When N replacing O (N_O) (site 2 of 3) in hafnium titanium oxide HfTi3O8 (Cmmm) (6.25% N-doped) is calculated with GGA-PBEsol, the length of lattice vector a is 6.566 Å, the lattice constant b is 6.648 Å, the length of lattice vector c is 6.058 Å, the average distance from the impurity site to the 3 nearest atoms is 2.026 Å and the atomic volume change ΔΩ/Ω_0 is 0.838 %.
We ran PW91 on B1 P1 S4 (I-4) (remark: doubtful: it includes the strain energy of another functional's geometry) and found that its ΔE_f is -0.28 eV/atom.
When the hafnium zirconium nitride Hf4ZrN5 (I4/m) is calculated with GGA-PBEsol, the DOS within ~0.4 eV of E_F is 0.306 states/eV per atom.
We ran GGA-PBE on a (11-20)-oriented surface of copper indium oxide CuInO2 (P3m1) (3.5 Å thick layer) and found that its mean nearest-neighbor separation is 1.967 Å, its film thickness measured between the outermost atomic centers is 2.231 Å and its minimum distance between any two atoms is 1.893 Å.
We ran GGA-PBE on a neutral As vacancy (site 3 of 5) in Ga4AlAs5 (Cm) (30-atom cell) and found that its average outward displacement of the defect's nearest neighbors is -0.217 Å and its maximum host-atom displacement is 0.478 Å.
Measurements on bulk Sn (α (gray tin), Fd-3m) find a band gap of 0.0 eV (zero-gap). When a (1 1 1)-oriented surface of face-centered cubic Sn (13.9 Å thick layer) is calculated with WC, the calculated E_g is 0.00 eV.
We ran AM05 on SrPbNb2O6 (Fm-3m) and found that its DOS within ~0.4 eV of E_F is 0.314 states/eV per atom.
In experiments on bulk Cd3ZnO4 (alloy, Fm-3m), the optical gap is 2.8 eV. When a (0 1 0)-oriented surface of cadmium zinc oxide Cd3ZnO4 (C2/m) (6.6 Å thick layer) is calculated with r2SCAN0+D4, the calculated smallest valence-to-conduction band gap at the same k-point is 2.185 eV.